[WC] BaSrTi2O6 [P4/mmm, #123], P = 12 GPa: calculated minimum direct energy gap = 2.103 eV [measured: BaSrTi2O6 (alloy, Pm-3m): smallest direct gap 3.96 eV (film, optical transmittance)]
[rev-vdW-DF2] W2Mo2Se7Te [Pm], +0.75% biaxial strain in the (100) plane: distance from Te to its farthest first-shell neighbor = 2.723 angstrom, relative change in the (100) interplanar spacing = -0.513 %
[PET-OMat-S (machine-learned potential)] NiV2 [Fm-3m] (remark: without LO-TO splitting): highest phonon wavenumber at q = 0 (without LO–TO splitting) = 226 1/cm
[PET-OMAD-S (machine-learned potential)] B2NP [R3m, #160], (0001) plane strained biaxially by +1.5% (remark: without LO-TO splitting): highest phonon wavenumber at q = 0 (without LO–TO splitting) = 989 1/cm
[PET-OMat-S (machine-learned potential)] In4As3Sb [Amm2]: total energy with respect to the I-42m-ordered phase = 6.508 meV per atom
[DFT (LDA)] zincblende InN, (001) plane strained biaxially by -2%: atomic volume = 14.9 Å^3/atom [measured: unstrained InN (P63mc): volume 15.39 Å³/atom (diffraction)]
[HSEsol] TlVC2 [R3m, #160]: calculated minimum direct energy gap = 1.085 eV
[EAM (force field)] hcp Au [P63/mmc]: Debye temperature Θ_D from the average sound velocity = 148.9 K [measured: Au (Fm-3m): Debye temperature 165 K (compiled low-temperature limit)]
[DFT-r2SCAN] RbHgMnF6 [Imma, #74]: calculated gap between occupied and unoccupied bands at the sampled k-points (may overestimate the band gap, reported as 0 below 0.1 eV) = 1.15 eV
[PBEsol+D3(BJ)] Al4PAs3 [Cm, #8] (remark: doubtful): effective mass of electrons = 0.34 m_0
[DFT-PBEsol] In4Ga3AlN8 [P-4], +3% biaxial strain in the (001) plane: reciprocal of the direction-averaged inverse hole effective mass = 0.185 m_0, strain energy = 12.38 meV per atom, mean biaxial stress (tension positive) = 4.912 GPa
[r²SCAN+rVV10] Na5LiSe6 [P-62m, #189]: electronic DOS in a window of about ±0.4 eV centered on the Fermi energy = 0.179 states/eV per atom
[DFT-PBEsol] Ta2VC3 [P-3m1]: electronic DOS in a window of about ±0.2 eV centered on the Fermi energy = 0.404 states/eV per atom
[HSE06@PBE] SnO [Pmn21]: calculated band gap = 2.00 eV [measured: SnO (P4/nmm): band gap 0.7 eV (indirect, approximate)]
[DFT-PBEsol] In3GaO6 [R3, #146]: atomic volume = 11.9 Å^3/atom
[SevenNet-l3i5 (machine-learned potential)] Ba3TaTi2O9 [P4/mmm, #123], -1.5% uniaxial deformation along [100]: strain energy = 2.255 meV per atom, σ (uniaxial, tension positive) = -3.616 GPa
[GLLB-SC] zinc-blende GaN [F-43m], +1.6% biaxial strain in the (001) plane: calculated band gap = 2.75 eV [measured: unstrained GaN (zincblende, F-43m): band gap 3.3 eV (0 K)]
[PET-OMAD-S (machine-learned potential)] In3Al5N8 [P3m1, #156], +3% uniaxial deformation along [0001]: atomic volume = 12.5 Å^3/atom
[PET-MAD-S 1.6 (machine-learned potential)] RuO2 [P42/mnm, #136], P = 3 GPa: atomic volume = 10.3 Å^3/atom [measured: RuO2 (P42/mnm) at ambient pressure: volume 10.46 Å³/atom (diffraction)]
[PBE0] fluorite-type MgF2 [Fm-3m], at 4 GPa: calculated band gap = 9.70 eV [measured: MgF2 (P42/mnm) at ambient pressure: band gap 12.0 eV]
[LAK] CdTiAs2 [R3m, #160]: effective mass of electrons = 1.14 m_0
[DFT-PBE] Mn6FeCu [Pm-3] (remark: doubtful): atomic volume = 10.8 Å^3/atom
[MACE-MPA-0 (machine-learned potential)] NbNiAl2 [Fm-3m, #225] (remark: without LO-TO splitting): highest phonon wavenumber at q = 0 (without LO–TO splitting) = 311 1/cm
[PBE+D3(BJ)] BiSbSe2Cl2 [P21/m, #11]: density ρ = 5.715 g/cc, mean nearest-neighbour distance = 2.778 angstrom, cell parameter a = 7.321 angstrom, unit-cell parameter b = 3.979 angstrom, lattice constant c = 11.16 angstrom, lattice angle β of the conventional cell = 90.18 °
[MACE-MPA-0 (machine-learned potential)] MnPtNi6 [P4/mmm, #123], P = 10 GPa: atomic volume = 11.3 Å^3/atom
[Stillinger-Weber (force field)] HgZn3S4 [P3m1, #156], (10-10) plane strained biaxially by -1%: atomic volume = 20.9 Å^3/atom
[DFT-r2SCAN] NaLaTi2O6 [P4/mmm, #123] (remark: doubtful): reciprocal of the direction-averaged inverse hole effective mass = 1.174 m_0
[DFT (LDA)] 1T-TiSe2 [P-3m1, #164], P = 3 GPa: electronic DOS in a window of about ±0.2 eV centered on the Fermi energy = 0.341 states/eV per atom, average Fermi velocity = 4.062 10⁵ m/s
[DFT-PBEsol] CsCl-type PdLi (remark: without LO-TO splitting): highest phonon wavenumber at q = 0 (without LO–TO splitting) = 397 1/cm
[DFT-PBEsol] OsSbS [P21/c], on the lattice of FeSbS: mean nearest-neighbour distance = 2.304 angstrom, average nearest-neighbor distance at the 3-coordinate Os site = 2.257 angstrom
[DFT-PBEsol] delafossite CuRhO2, (0001) plane strained biaxially by +3%: atomic volume = 11.9 Å^3/atom [measured: unstrained CuRhO2 (R-3m): volume 11.71 Å³/atom (diffraction)]
[revPBE] Y3InC [Pm-3m]: calculated band gap = 0.00 eV